ZnAlGaSe4 in I-4 by GGA-PBEsol -> mean atomic volume 23.5 Å³ per atom
SnSi5Ge6 in C2, #5 by GGA-PBEsol -> mean atomic volume 22.4 Å³ per atom
gallium fluoride in R-3c, #167 by CHGNet 0.3.0 (machine-learned potential) -> mean atomic volume 12.6 Å³ per atom [expt.: volume 11.77 Å³/atom (293 K, diffraction)]
BaSrNiAsO6 in F-43m, #216 by PET-MAD-S 1.6 (machine-learned potential) -> mean atomic volume 11.6 Å³ per atom